Simulation summary

With PBEsol, we obtain for FeHf4 [I4/m] (under an applied pressure of 6 GPa) (remark: without LO-TO splitting) a highest optical phonon frequency at Γ of 186 cm⁻¹.

With BEEF-vdW, we obtain for BeRb2Cs2AsP [R3m] an average electron effective mass of 0.29 m_e.

With HSE06, we obtain for Mg2Cd2Sn2Se5S [Cm] a V/N of 23.2 Å3/atom.

With r2SCAN, we obtain for Sn3Ge3Pb2 [R3m] a ΔHf of 0.12 eV per atom.

Calculations on GaRh2CaSi [I4mm] with LAK yield a density of states within about 0.2 eV of the Fermi energy of 0.396 states/eV per atom.

With r2SCAN+SOC, we obtain for Ta2Ru2NiCo3 [C2/m] a V/N of 12.8 Å3/atom.

Calculations on Al3Ga2P3As2 [Imm2] (under an applied pressure of 3 GPa) with PBEsol yield a wavenumber of the lowest-lying optical phonon at the Brillouin zone centre (negative if imaginary) of 75.67 cm⁻¹, a mean clamped-ion dielectric constant of 9.630 and a directionally averaged long-wavelength refractive index of 3.103.

Calculations on wurtzstannite copper zinc silicon selenide with PET-OMAD-S (machine-learned potential) yield a maximum phonon frequency at Γ (simulation cell) of 406.9 cm⁻¹.

With PBEsol, we obtain for Ca2LaNbO6 [R-3] a wavenumber of the lowest-lying optical phonon at the Brillouin zone centre (negative if imaginary) of 110.0 cm⁻¹, a mean clamped-ion dielectric constant of 4.670, a directionally averaged long-wavelength refractive index of 2.161 and a birefringence n∥ − n⊥ relative to the optic axis of 0.014.

With HSEsol, we obtain for ZnMgO2 [I41/amd] a theoretical smallest valence-to-conduction band gap at the same k-point of 5.067 eV. In experiments on ZnMgO2 (alloy, P63mc), the band gap is 4.5 eV (film).

With AM05, we obtain for HfAu2In [Fm-3m] a density of states within about 0.2 eV of the Fermi energy of 0.312 states/eV per atom.

With HSE06, we obtain for AlIn3Sb4 [Pmm2] a mass density of 5.319 g cm⁻³, a mean NN distance of 2.753 Å, an a-axis lattice constant of 4.559 Å, a unit cell dimension b of 9.125 Å, a c-axis lattice parameter of 6.442 Å and a mean Sb–neighbor distance (4 nearest neighbors) of 2.793 Å.

Calculations on Pt2AuZn3 [P4/mmm] (at 4.5 GPa) with AM05 yield a V/N of 14.1 Å3/atom.

Calculations on Zn2ScBaGe2 [P-3m1] with PBEsol yield a bulk modulus B of 61 GPa.

With HSE06, we obtain for AgCu3Cl4 [I-42m] (-0.8% isotropic strain within the (001) plane) an a-axis lattice constant of 5.567 Å, a c-axis lattice parameter of 11.25 Å, a mass density of 4.194 g cm⁻³, a mean NN distance of 2.392 Å, a shortest center-to-vertex distance in the Cu coordination polyhedron of 2.360 Å and a distance from copper to the furthest atom in its first coordination sphere of 2.367 Å.

Calculations on AuCsS [Cmcm] with PBEsol yield a V/N of 32.5 Å3/atom.

With HSE06, we obtain for ZnSiSb2 [I-42d] (+1% isotropic strain within the (100) plane) a theoretical electronic band gap of 1.15 eV.

Calculations on Pb4SiGe3 [P3m1] (-2.25% isotropic strain within the (10-10) plane) with r2SCAN yield a wavenumber of the lowest-lying optical phonon at the Brillouin zone centre (negative if imaginary) of 21.62 cm⁻¹.

Calculations on CsTcF6 [Fm-3m] with AM05 yield a bulk modulus B of 10 GPa.

With r2SCAN+rVV10, we obtain for AuFe4Ti [F-43m] (remark: doubtful) a net magnetic moment μ of 1.47 μB per atom.

Calculations on BaHfBi2 [R-3m] (+2% biaxial strain in the (0001) plane) with optB88-vdW yield a theoretical electronic band gap of 0.00 eV.

With rSCAN, we obtain for Ag2Pt [Cmcm] a density of states within about 0.2 eV of the Fermi energy of 0.274 states/eV per atom.

Calculations on AlBa2SbO6 [Fm-3m] with r2SCAN (remark: doubtful) yield a direction-averaged hole mass mh (harmonic mean) of 0.995 m_e.

Calculations on MgCdS2 [R3m] (+1.5% biaxial strain in the (0001) plane) with CHGNet 0.3.0 (machine-learned potential) yield an energy relative to the unstrained structure of 1.762 meV atom⁻¹ and an average in-plane stress (tensile positive) of 0.874 GPa.

With HSE06, we obtain for AlGaNiAg [P4mm] (remark: without LO-TO splitting) a highest optical phonon frequency at Γ of 286 cm⁻¹.

With PBEsol, we obtain for TiAg3NaS4 [P-43m] (remark: doubtful: two programs disagree under PBEsol) a V/N of 23.2 Å3/atom.

Calculations on Sn4Mn [Im-3m] with PBEsol yield a theoretical electronic band gap of 0.00 eV.

Calculations on Sn2CdZnSc2 [Amm2] with r2SCAN yield a V/N of 21.2 Å3/atom.

Calculations on NaGaO2 [I-42d] with PET-OMAD-S (machine-learned potential) yield a Tr(κL)/3 at room temperature of 6.959 W/(m K), a lattice thermal conductivity perpendicular to the c axis at room temperature of 7.177 W/(m K), a κph ∥ c at room temperature of 6.525 W/(m K) and a mean κ_lat of the monoisotopic crystal at room temperature of 6.978 W/(m K).

With PBEsol, we obtain for PtIrCaSi2 [I-4m2] a C33 of 246.0 GPa, a C44 of 85.28 GPa, a Poisson's ratio (Voigt–Reuss–Hill average) of 0.261, a longitudinal sound velocity vl (polycrystalline) of 5.222 km/s, a transverse elastic wave velocity in the polycrystal of 2.969 km/s and a Debye characteristic temperature from elastic data of 385.8 K.

Calculations on ZrHf3C4 [Pmmm] with PBEsol (remark: without LO-TO splitting) yield a highest optical phonon frequency at Γ of 661 cm⁻¹.

With r2SCAN+D3(BJ), we obtain for AlCl3 [R-3] (at 4.5 GPa) a V/N of 19.3 Å3/atom. Experimentally, AlCl3 (C2/m) at ambient pressure has a volume of 22.09 Å³/atom (diffraction).